GGA-PBEsol gives kesterite Cu₂S₄SnZn a volume of 19.4 Å³/atom. Measurements on it find a volume of 20.02 Å³/atom (293 K, diffraction). DD-r2SCANH gives Li2TiF6 (P-31m) (+2.25% shear strain between [0001] and [1-100]) a calculated VBM–CBM gap of 9.91 eV. PET-OMAD-S (machine-learned potential) predicts that C₂Hf₄SiSn (P6̄m2) has a volume of 16.1 Å³/atom. GGA-PBEsol predicts that ZrPd₃ intermetallic (I4/mmm) has a C13 of 156.1 GPa, a C33 of 271.5 GPa, a C44 of 103.1 GPa, an orientationally averaged unscreened plasma frequency of 4.300 eV, a ħω_p,ab of 4.207 eV and an ωp ∥ c of 4.481 eV.